- Zr<sub>2</sub>Ag (Immm): PET-OMat-S (machine-learned potential) volume 22 Å³/atom [observed: Zr2Ag (I4/mmm): volume = 21.08 Å³/atom (diffraction)]
- Mg<sub>2</sub>Sc<sub>2</sub>Au<sub>4</sub>B (I4/mmm), cell parameters taken from Mg<sub>2</sub>Sc<sub>2</sub>Ir<sub>4</sub>B: PBEsol density of states within about 0.2 eV of the Fermi level 0.538 states/eV per atom
- Cu<sub>3</sub>Rh<sub>2</sub>Pt (P3m1): mBEEF density of states within about 0.2 eV of the Fermi level 1.106 states/eV per atom
- AgNCO (P2<sub>1</sub>/m), -4.5% [100] uniaxial strain, lateral dimensions fixed: HSE06+D3 calculated smallest direct gap 4.683 eV
- ordered Al<sub>0.5</sub>Ga<sub>0.5</sub>P<sub>0.5</sub>As<sub>0.25</sub>Sb<sub>0.25</sub> (Pmm2): HSE06 formation energy -0.5 eV/atom
- SiSeS (P2/m): r²SCAN+D3(BJ) lattice constant a 5.835 Å, lattice constant b 3.380 Å, lattice constant c 6.043 Å, density 3.878 g/cm³, mean distance to the nearest neighbour 2.357 Å, β of the conventional cell 91.10 ° [observed: SiSeS (phase not stated): density = 2.67 g/cm³ (orthorhombic, shock-synthesised, X-ray density)]
- hexagonal FeGe, (10-10) biaxial strain, ε = -1.5%: PBEsol magnetic moment 0.6 μB/atom [observed: unstrained FeGe (cubic B20, P213): saturation moment per atom = 0.5 μB]
- Ag<sub>2</sub>ZnF<sub>4</sub> (I-4): HSE06 calculated band gap 3.3 eV
- InGaI6 (C2), on the lattice of InGaAt6: rVV10 lowest optical phonon at the zone centre (negative if imaginary) 35.60 cm⁻¹
- KAuBr<sub>2</sub> (P6<sub>3</sub>/mmc): PBEsol (remark: doubtful) hole mass (harmonic mean over directions) 1.594 m_e
- rock-salt CdS, (110) biaxial strain, ε = -1%: HISS calculated band gap 1.6 eV [observed: unstrained CdS (phase not stated): band gap = 2.4 eV (bulk macrocrystals)]
- MnPbSeTe (P4mm): r²SCAN+rVV10 (remark: not the ground state) volume 28 Å³/atom